formula & symmetry & measured & theory & mean atomic volume [Å^3/atom] \\
\hline
Ge1 La2 Si1 Zn6 & Amm2 & - & MACE-MPA-0 (machine-learned potential) & 19.6 \\
Mg2Ga & P-62m & Mg2Ga (P-62c): volume 20.15 Å³/atom (diffraction) & r²SCAN & 19.7 \\
Fe3Co2Pt4 & C2/m & - & GGA-PBEsol & 13.0 \\
Au1 Sb1 Se3 Sr1 & P2$_1$/m & - & GGA-PBEsol & 24.8 \\